Benchmark for schmitterite (UTeO5) (Pbcm)

### Formation energy
| source | value | notes |
|---|---|---|
| experiment | -1605 kJ/mol, or -2.377 eV/atom | formation enthalpy, 298.15 K, National Bureau of Standards evaluation of thermochemical measurements |
| r2SCAN+rVV10 | -2.381 eV/atom | calculated |
| r2SCAN+D4 | -2.383 eV/atom | calculated |
| HSE06+D3 | -2.306 eV/atom | calculated |

### Volume
| source | value | notes |
|---|---|---|
| experiment | 15.30 Å³/atom | diffraction |
| r2SCAN+D4 | 15.06 Å³/atom | calculated |
| HSE06+D3 | 14.87 Å³/atom | calculated |
| r2SCAN+rVV10 | 14.82 Å³/atom | calculated |

### Density
| source | value | notes |
|---|---|---|
| experiment | 6.878 g/cm³ | schmitterite |
| experiment | 6.916 g/cm³ | schmitterite, X-ray density from cell |
| r2SCAN+D4 | 7.02 g/cm³ | calculated |
| r2SCAN+rVV10 | 7.13 g/cm³ | calculated |
| HSE06+D3 | 7.11 g/cm³ | calculated |